Simulation summary

Calculations on InZnFe4Ti6 (I4/mmm, No. 139) with N12 yield an average DOS within approximately ±0.4 eV of the Fermi level of 0.772 states/eV per atom and an energy relative to the composition-weighted average of Ti3Fe2Zn and Ti3Fe2In in their P4/mmm forms of 10.21 meV atom⁻¹. With HISS, we obtain for Ga2AgLiS4 (I-42m, No. 121) (under biaxial strain of -1.2% in the (001) plane) a calculated Eg^dir of 3.272 eV, an energy difference ΔE with respect to the unstrained lattice of 1.858 meV atom⁻¹ and a mean in-plane stress (negative in compression) of -1.239 GPa. Calculations on Pt2Sc3Mg3 (P-62m, No. 189) with PET-OMat-S (machine-learned potential) yield a softest optical mode frequency at q = 0 (negative if unstable) of 81.43 cm⁻¹. Calculations on Sn3NbSe8 (P2/m, No. 10) with DFT (LDA) yield a calculated E_gap of 0.00 eV. With hybrid DFT (HSE06), we obtain for TaLaSbO (P4/nmm, No. 129) an average DOS within approximately ±0.2 eV of the Fermi level of 0.529 states/eV per atom. Calculations on GaCdCuS3 (Cm, No. 8) with DFT-PBEsol (remark: doubtful: the gap is so narrow that the bands may be inverted) yield a mh* (harmonic average over directions) of 0.206 m_0. Calculations on InPS3Se (P1, No. 1) (uniaxially strained by -1.5% along [001]) with PET-OMAD-S+D3(BJ) (machine-learned potential) yield a volume per atom of 22.8 Å³/atom. With LAK, we obtain for InZnAgTi (P4mm, No. 99) an average DOS within approximately ±0.2 eV of the Fermi level of 0.549 states/eV per atom and a Fermi-surface average of vF of 3.977 10⁵ m/s. Calculations on Ga2ScZr6N3 (C2/m, No. 12) with DFT-PBEsol (remark: without LO-TO splitting) yield a highest phonon wavenumber at q = 0 (without LO–TO splitting) of 540 cm⁻¹. Calculations on LiCuGa2Se4 (I-42m) (+1% uniaxial strain along [100]) with DSH yield a calculated Eg^dir of 2.114 eV. With vdW-DF2, we obtain for CuScHf (P4/nmm, No. 129) a calculated E_gap of 0.00 eV. Calculations on Cu2GeSTe2 (Imm2) (+3% uniaxial strain along [001]) with PET-OMat-S (machine-learned potential) yield a softest optical mode frequency at q = 0 (negative if unstable) of 53.17 cm⁻¹. Calculations on Zn2Pd (Fm-3m, No. 225) with MACE-MPA-0 (machine-learned potential) yield a softest optical mode frequency at q = 0 (negative if unstable) of 136.8 cm⁻¹. With DFT (r2SCAN), we obtain for scheelite-type ScVO4 (I41/a) an E_f of -3.15 eV/atom. Calculations on AlPt2MgSr (I-4m2, No. 119) (lattice parameters set to CaMgPt2Al values) with DFT (r2SCAN) (remark: without LO-TO splitting) yield a highest phonon wavenumber at q = 0 (without LO–TO splitting) of 343 cm⁻¹. With vdW-DF3-opt1, we obtain for CaLaRuCu (Amm2) a calculated E_gap of 0.00 eV. Calculations on In3MgBa (I-4m2, No. 119) (under biaxial strain of +1% in the (001) plane) with M06-SX yield a volume per atom of 29.5 Å³/atom. Calculations on ScV3O4Br4 (Fmm2) with r2SCAN+D3(BJ)-ATM yield a magnetic moment of 0.50 Bohr magnetons per atom. Calculations on Ni3PtAl8 (Pm-3m) with DFT-PBEsol yield a speed of sound (shear waves, polycrystal) of 3.211 km s⁻¹ and a Debye temperature from elastic constants of 429.4 K. Calculations on Pt3ZrSi2 (P6/mmm, No. 191) (lattice parameters set to ZrCo3Si2 values) with hybrid DFT (HSE06) yield a softest optical mode frequency at q = 0 (negative if unstable) of -82.14 cm⁻¹. With DFT (r2SCAN), we obtain for ZnNi4Sb (C2/m, No. 12) a volume per atom of 12.4 Å³/atom. With MACE-MPA-0 (machine-learned potential), we obtain for Mg2CaEuBa2 (I4/mmm, No. 139) (remark: not the ground state) a volume per atom of 41.8 Å³/atom. With DFT (r2SCAN), we obtain for GaInBaTe4 (P-42m, No. 111) (remark: doubtful) a mean high-frequency relative permittivity of 7.226 and a long-wavelength refractive index n∞ averaged over polarisation directions of 2.688. Calculations on CuScSi (P6_3/mmc, No. 194) (under biaxial strain of -1.6% in the (0001) plane) with PET-MAD-S 1.6 (machine-learned potential) (remark: without LO-TO splitting) yield a highest phonon wavenumber at q = 0 (without LO–TO splitting) of 380 cm⁻¹. Calculations on V2O3 (Immm, No. 71) with DFT (r2SCAN) yield a volume per atom of 9.7 Å³/atom. Measurements on V2O3 (R-3c) find a volume of 9.91 Å³/atom (diffraction). Calculations on cubic FeLaO3 (Pm-3m, No. 221) with rVV10+U (remark: without LO-TO splitting) yield a highest phonon wavenumber at q = 0 (without LO–TO splitting) of 586 cm⁻¹. Measurements on FeLaO3 (Pnma) find a highest zone-centre phonon of 641.9 cm⁻¹ (powder, 80 K, Raman). With DFT (r2SCAN), we obtain for InRhIrHf (I-4m2, No. 119) a ρ of 14.59 g/cm³, an average nearest-neighbour interatomic distance of 2.806 Å, a lattice parameter along the a axis of 4.341 Å, a unit cell dimension c of 7.111 Å and a ⟨dNN⟩ (Hf site, 12-fold coordination) of 2.893 Å. Calculations on SnGe5Pb2 (Cmm2, No. 35) with hybrid DFT (HSE06) yield an average DOS within approximately ±0.2 eV of the Fermi level of 0.066 states/eV per atom. With r2SCAN+D3(BJ), we obtain for ZnPSeS2 (C2/m, No. 12) an E_f of -0.52 eV/atom. With r2SCAN+SOC, we obtain for Nb2Ag (P4/nmm) an average DOS within approximately ±0.2 eV of the Fermi level of 0.768 states/eV per atom. With DFT (r2SCAN), we obtain for Pb2Si3C4Ge (R3m, No. 160) (at 6 gigapascals) a lattice parameter along the a axis of 3.424 Å, a unit cell dimension c of 43.57 Å, a ρ of 6.974 g/cm³, an average nearest-neighbour interatomic distance of 2.004 Å and a ⟨dNN⟩ (Pb site, 4-fold coordination) of 2.210 Å. With DFT-PBEsol, we obtain for TiMoCN (I-4m2) a volume per atom of 9.7 Å³/atom.